CePtIn$_{2}$ [No. 63]
functional: PBEsol
total magnetic moment per atom: 0.12 Bohr magnetons per atom

CrPtNi$_{6}$ [No. 123]
functional: optPBE-vdW
total magnetic moment per atom: 0.00 Bohr magnetons per atom

FeTl$_{2}$ [No. 141]
functional: PBEsol
total magnetic moment per atom: 0.74 Bohr magnetons per atom

Rb2MgMnF6 [Fm-3m], spins alternating (001) planes
functional: TPSSh
total magnetic moment per atom: 0.00 Bohr magnetons per atom

Mn$_{2}$NiMoO$_{6}$ [No. 146], P = 4 GPa
functional: HSE06
remark: doubtful
total magnetic moment per atom: 0.80 Bohr magnetons per atom

Ti$_{4}$CoCu$_{8}$Al$_{3}$ [No. 123], P = 16 GPa
functional: r²SCAN+rVV10
total magnetic moment per atom: 0.30 Bohr magnetons per atom

cubic perovskite SrFeO$_{3}$, -1% equibiaxial strain in (001)
functional: HLE17
total magnetic moment per atom: 0.80 Bohr magnetons per atom
lab value: unstrained SrFeO3 (Pm-3m): saturation moment per atom = 0.7 μB (in a saturating field, 4 K, pulsed-field magnetization along [111])

HfFe4Al [F-43m], spins up-up-down-down
functional: vdW-DF2
total magnetic moment per atom: 0.00 Bohr magnetons per atom

CuNi [No. 51], keeping the CuPt lattice
functional: HSE06
total magnetic moment per atom: 0.48 Bohr magnetons per atom

Co$_{2}$Pt$_{2}$Ni$_{3}$ [No. 12]
functional: PBEsol+SOC
total magnetic moment per atom: 0.87 Bohr magnetons per atom

Cs$_{2}$LiVI$_{6}$ [No. 164]
functional: PBEsol+SOC
total magnetic moment per atom: 0.20 Bohr magnetons per atom

Ag$_{2}$MoBr$_{6}$ [No. 148]
functional: HSE12
total magnetic moment per atom: 0.22 Bohr magnetons per atom

HfFeRhIn [No. 216], keeping the HfFeRhAl lattice
functional: LDA
total magnetic moment per atom: 0.00 Bohr magnetons per atom

K$_{2}$RuI$_{6}$ [No. 225]
functional: PBEsol
remark: doubtful: the smearing may have much effect on the result
total magnetic moment per atom: 0.22 Bohr magnetons per atom

Gd$_{3}$Co$_{6}$Ga$_{2}$ [No. 229]
functional: PBE+U
total magnetic moment per atom: 1.53 Bohr magnetons per atom

IrCo$_{3}$ [No. 44], +0.8% equibiaxial strain in (001)
functional: r2SCAN
total magnetic moment per atom: 1.45 Bohr magnetons per atom